With r2SCAN, we obtain for Pb6B10O21 in P-1 a ∂E_g/∂p of 33.8 meV/GPa, a calculated change in band gap per unit volumetric strain of -1.15 eV, a calculated slope of the minimum direct gap vs. ln(V/V_0) of -0.29 eV and a modulus of hydrostatic compression of 34.0 GPa.
Calculations on InPbRbCl6 in P-31c with r²SCAN+rVV10 yield a ∂E_g/∂p of 83.6 meV/GPa, a calculated change in band gap per unit volumetric strain of -1.00 eV and a modulus of hydrostatic compression of 12.0 GPa.
With r2SCAN, we obtain for TaCa2Na3O6 in Fddd a ∂E_g/∂p of 9.5 meV/GPa, a calculated change in band gap per unit volumetric strain of -0.88 eV, a calculated slope of the minimum direct gap vs. ln(V/V_0) of -0.59 eV and a modulus of hydrostatic compression of 92.7 GPa.
With r2SCAN, we obtain for Ho2EuS4 in Pnma (remark: 4f levels left out; 4f moments left out) a ∂E_g/∂p of -24.0 meV/GPa, a calculated change in band gap per unit volumetric strain of 1.49 eV, a calculated slope of the minimum direct gap vs. ln(V/V_0) of 1.49 eV, a slope of ln(magnetic moment) vs. ln(volume) of 0.03 and a modulus of hydrostatic compression of 62.2 GPa.
With r2SCAN, we obtain for HfCuF6 in Fm-3m a ∂E_g/∂p of -18.1 meV/GPa, a calculated change in band gap per unit volumetric strain of 1.60 eV, a calculated slope of the minimum direct gap vs. ln(V/V_0) of 1.35 eV, a slope of ln(magnetic moment) vs. ln(volume) of -0.02 and a modulus of hydrostatic compression of 88.3 GPa.
Calculations on Cs2H2P2O7 in C2/c with r2SCAN yield a ∂E_g/∂p of 157 meV/GPa, a calculated change in band gap per unit volumetric strain of -3.74 eV, a calculated slope of the minimum direct gap vs. ln(V/V_0) of -3.74 eV and a modulus of hydrostatic compression of 23.9 GPa.
With r²SCAN+U, we obtain for h-thulium manganite (remark: 4f levels left out; 4f moments left out) a ∂E_g/∂p of 10.1 meV/GPa, a calculated change in band gap per unit volumetric strain of -1.76 eV, a calculated slope of the minimum direct gap vs. ln(V/V_0) of -1.76 eV, a slope of ln(magnetic moment) vs. ln(volume) of 0.30 and a modulus of hydrostatic compression of 174 GPa.
With r2SCAN, we obtain for Na2KP3O9 in P-1 a ∂E_g/∂p of 86.6 meV/GPa, a calculated change in band gap per unit volumetric strain of -2.86 eV, a calculated slope of the minimum direct gap vs. ln(V/V_0) of -2.95 eV and a modulus of hydrostatic compression of 33.0 GPa.
Calculations on BaZr(AsO4)2 in P-3 with r2SCAN yield a ∂E_g/∂p of -8.2 meV/GPa, a calculated change in band gap per unit volumetric strain of 0.26 eV and a modulus of hydrostatic compression of 32.2 GPa.
With r2SCAN, we obtain for palladium(II) oxide chloride in I4_1/amd a ∂E_g/∂p of 29.8 meV/GPa, a calculated change in band gap per unit volumetric strain of -1.62 eV, a calculated slope of the minimum direct gap vs. ln(V/V_0) of -1.53 eV and a modulus of hydrostatic compression of 54.5 GPa.
With r²SCAN+rVV10, we obtain for C8H9CoNO6 in P-1 a ∂E_g/∂p of -32.9 meV/GPa, a calculated change in band gap per unit volumetric strain of 0.74 eV, a calculated slope of the minimum direct gap vs. ln(V/V_0) of 0.72 eV, a slope of ln(magnetic moment) vs. ln(volume) of -0.02 and a modulus of hydrostatic compression of 22.5 GPa.
With r2SCAN, we obtain for silicon(IV) oxide in C222_1 a ∂E_g/∂p of 118 meV/GPa, a calculated change in band gap per unit volumetric strain of -2.18 eV, a calculated slope of the minimum direct gap vs. ln(V/V_0) of -1.92 eV and a modulus of hydrostatic compression of 18.5 GPa. Experimentally, SiO2 (rutile-type (stishovite), P42/mnm) has a bulk modulus of 309.9 GPa (300 K, X-ray diffraction in diamond anvil cell).